r²SCAN+rVV10 run on bismuth manganite [R3m, rhombohedral] (remark: doubtful) finished: density of states within about 0.2 eV of the Fermi level = 0.120 states/eV per atom, spin polarisation near the Fermi level = 100 %
DFT-PBEsol run on BiCuO7V2 [C2, monoclinic] finished: mean distance from the Cu site to its 4 nearest neighbours = 2.061 Å
PET-MAD-S 1.6 (machine-learned potential) run on zinc silicon nitride [R3m, rhombohedral] finished: energy of formation = -0.69 eV per atom
DFT-HSE06 run on O7ScSi2Y [C2, monoclinic], +2% [100] uniaxial strain finished: calculated smallest direct gap = 6.712 eV
DFT-PBEsol run on AsIn4P3 [I-42m, tetragonal] finished: hole mass (harmonic mean over directions) = 0.069 m_e, shear modulus (Hill average) = 30.81 GPa, Young's modulus (Hill average) = 79.59 GPa, elastic constant C11 = 90.19 GPa, elastic constant C12 = 50.29 GPa
DFT (LDA) run on alpha-lead tin fluoride (remark: doubtful: it includes the strain energy of another functional's geometry) finished: energy of formation = -2.44 eV per atom
DFT-PBE run on Ge5N8Si [F-43m, cubic], +1.5% [001] uniaxial strain (remark: doubtful) finished: hole mass (harmonic mean over directions) = 0.710 m_e
HSE06@PBE run on Al3GaN4 [Cm, monoclinic], -2.25% biaxial strain in (001), no Poisson relaxation finished: calculated smallest direct gap = 5.248 eV [measured: Al0.75Ga0.25N (alloy, wurtzite, P63mc): band gap 5.25 eV (film, 300 K, deep-UV photoluminescence)]
GW (G0W0 from PBE) run on MgSSeZn [P3m1, trigonal] finished: calculated band gap = 2.84 eV
HSE06@PBE run on selenium disulfide [C2, monoclinic] finished: calculated smallest direct gap = 2.382 eV
rSCAN run on Mo2RuW [Fm-3m, cubic], at the lattice parameters of NbWMo2 finished: density of states within about 0.2 eV of the Fermi level = 1.333 states/eV per atom, mean Fermi velocity = 3.603 10⁵ m/s
CHGNet 0.3.0+D3(BJ) (machine-learned potential) run on AsGa2P [Cm, monoclinic], -1.5% [100] uniaxial strain finished: volume = 21.2 Å³ per atom
mBJ run on rutile nickel fluoride finished: calculated smallest direct gap = 6.345 eV [measured: band gap 9.0 eV]
PBE+D3(BJ) run on Al3AsP2 [Imm2, orthorhombic], at the lattice parameters of Ga3P2As finished: hole mass (harmonic mean over directions) = 0.361 m_e
PBE+U run on CaMn3Sn4O12 [Im-3] finished: volume = 12.4 Å³ per atom
PET-OMAD-S (machine-learned potential) run on CdHgS6Zr2 [R32, rhombohedral], ε_biax = -0.8% in the (0001) plane finished: volume = 21.9 Å³ per atom
DFT-PBEsol run on Cs2CuLaCl6 [Fm-3m], at 2 GPa finished: volume = 27.3 Å³ per atom
PBE+D3(BJ) run on Hf2S10SnZr2 [P-3m1, trigonal], ε_biax = +0.75% in the (0001) plane finished: mean electron mass = 0.61 electron masses
GFN1-xTB (tight binding) run on B5InN6 [Amm2, orthorhombic] (remark: doubtful: it relaxed to a cell whose proportions differ from the given one's by over 8%; without LO-TO splitting) finished: top optical phonon = 1563 cm⁻¹
PET-OMat-S (machine-learned potential) run on N6Ti5Zr [P-3m1, trigonal] finished: lowest optical phonon at the zone centre (negative if imaginary) = 103.8 cm⁻¹
PBE+D3(BJ) run on NbS4Se4TaW2 [P-6m2, hexagonal] finished: volume = 19.3 Å³ per atom
DFT-r2SCAN run on Hf2Mo3N6W [P3m1, trigonal], ε_biax = -1.5% in the (0001) plane finished: volume = 10.4 Å³ per atom
MACE-MPA-0 (machine-learned potential) run on Y4Pd4AlBi [P4/m] finished: shear modulus (Hill average) = 23.84 GPa, Young's modulus (Hill average) = 64.79 GPa, elastic constant C11 = 104.9 GPa, elastic constant C12 = 53.57 GPa, elastic constant C13 = 69.83 GPa, elastic constant C33 = 91.65 GPa
PBE+D3(BJ) run on ReS4W [Pm, monoclinic] finished: energy of formation = -0.69 eV per atom
DFT-PBE run on CoMoNi2 [F-43m, cubic] finished: energy of formation = 0.11 eV per atom
MACE-MPA-0 (machine-learned potential) run on Be3MgO4 [I-42m, tetragonal], ε_biax = -0.5% in the (100) plane finished: volume = 8.1 Å³ per atom
SevenNet-l3i5 (machine-learned potential) run on NiAg [R-3m], +3% biaxial strain in the (11-20) plane finished: volume = 15.2 Å³ per atom
DFT-r2SCAN run on cesium manganese iodide [P63/mmc, hexagonal], ε_biax = -3.6% in the (0001) plane finished: lattice constant a = 7.986 Å, lattice constant c = 7.025 Å, density = 4.867 g/cm³, mean distance to the nearest neighbour = 3.111 Å, shortest distance from Cs to its first shell of neighbours = 3.993 Å, longest distance from Cs to its first shell of neighbours = 4.206 Å [measured: unstrained CsMnI3 (P63/mmc): a = 8.19, c = 6.958 Å (diffraction)]
GW (G0W0 from PBE) run on AlCu2GaO4 [P-3m1, trigonal] finished: calculated band gap = 2.51 eV [measured: CuAl0.5Ga0.5O2 (alloy, R-3m): band gap 2.84 eV (optical absorption)]
DFT-r2SCAN run on HfN8Si5 [R-3m, rhombohedral], at the lattice parameters of GeSi5N8 finished: lowest optical phonon at the zone centre (negative if imaginary) = 110.6 cm⁻¹, mean electronic relative permittivity = 5.574, long-wavelength refractive index (mean over directions) = 2.361
MACE-MPA-0 (machine-learned potential) run on tetragonal dimolybdenum boride [I4/mcm, tetragonal] finished: volume = 12.0 Å³ per atom [measured: volume 12.15 Å³/atom (diffraction)]
rVV10 run on C3GeSi3Sn [P3m1, trigonal] finished: lattice constant a = 3.115 Å, lattice constant c = 13.93 Å, density = 4.420 g/cm³, mean distance to the nearest neighbour = 2.026 Å